DFT results

formula, space group, case, functional, result, observed
LiN2Nb, "Fdd2, no. 43", -, r2SCAN meta-GGA, magnetic moment per atom 0.00 Bohr magnetons per atom, -
AsLi8Sn, "P-3m1, no. 164", -, DFT (PBE), magnetic moment per atom 0.00 Bohr magnetons per atom, -
Ba2La6O11, "R-3m, no. 166", -, r2SCAN+rVV10, signed distance to the hull of all other phases (positive above) 10 meV atom⁻¹; cohesive energy 6.77 eV per atom, -
BiC3, "R-3m, no. 166", -, r2SCAN+rVV10, average volume per atom 17.5 Å³ per atom, -
Na3NbSe4, "I-43m, no. 217", -, DFT (PBE), formation energy per atom -0.97 eV per atom, -
IrKTe2, "R-3m, no. 166", -, r2SCAN meta-GGA, compression modulus 49 GPa, -
As4S12Si3, "P23, no. 195", -, r2SCAN meta-GGA, average volume per atom 35.9 Å³ per atom, -
BaLaO6RbW, "R3, no. 146", -, r2SCAN meta-GGA, magnetic moment per atom 0.00 Bohr magnetons per atom, -
Cl2O6, "Cc, no. 9", -, r2SCAN+D4, mass density 2.20 g cm⁻³; signed distance to the hull of all other phases (positive above) 225 meV atom⁻¹, -
Be2Ni7Ti3, "R-3m, no. 166", -, r2SCAN meta-GGA, formation energy per atom -0.34 eV per atom, -
Cl4H2N2S3, "C2, no. 5", -, r2SCAN+D4, magnetic moment per atom 0.00 Bohr magnetons per atom, -
Br3NiRb, "P63/mmc, no. 194", -, r2SCAN+U+rVV10, mass density 4.48 g cm⁻³; signed distance to the hull of all other phases (positive above) -24 meV atom⁻¹, -
Ba2Hf3O8, Cmmm, -, r2SCANh, average volume per atom 14.3 Å³ per atom, -
Cu2CoMnS4, I-4, -, r2SCAN meta-GGA, average volume per atom 17.9 Å³ per atom, -
Ge6Lu4Ru7, "Im-3m, no. 229", -, DFT (PBE), calculated energy gap 0.00 eV, -
Ca2Zn2HfN4, R-3m, -, r2SCAN meta-GGA, calculated energy gap 0.97 eV, -
Cl3CsHg, "Pnma, no. 62", -, r2SCAN+rVV10, magnetic moment per atom 0.00 Bohr magnetons per atom, -
Cl6TiV, "Fdd2, no. 43", -, DFT (PBE), calculated energy gap 0.14 eV, -
O2Te, "Pca21, no. 29", -, HSE06 hybrid DFT, calculated energy gap 4.72 eV, "O2Te (P41212): optical gap = 3.69 eV (from a Tauc plot for an indirect gap, at room temperature, by diffuse reflectance, on a powder)"
O4PbTa, "C2/c, no. 15", -, r2SCAN+rVV10, mass density 9.42 g cm⁻³; signed distance to the hull of all other phases (positive above) 4 meV atom⁻¹; cohesive energy 6.17 eV per atom, -
CoF6Rh, "R-3, no. 148", no spin, r2SCAN meta-GGA, shear elastic modulus 53 GPa; modulus of elasticity 130 GPa, -
K2TaBr6, P21/c, -, r2SCAN+rVV10, mass density 4.38 g cm⁻³; signed distance to the hull of all other phases (positive above) 2 meV atom⁻¹; cohesive energy 3.59 eV per atom, -
I8Mn3Na2, "R-3m, no. 166", -, r2SCAN+U, calculated minimum direct band gap 3.20 eV, -
Ac2GeMgO6, "Fm-3m, no. 225", -, HSE06 hybrid DFT, calculated energy gap 5.50 eV, -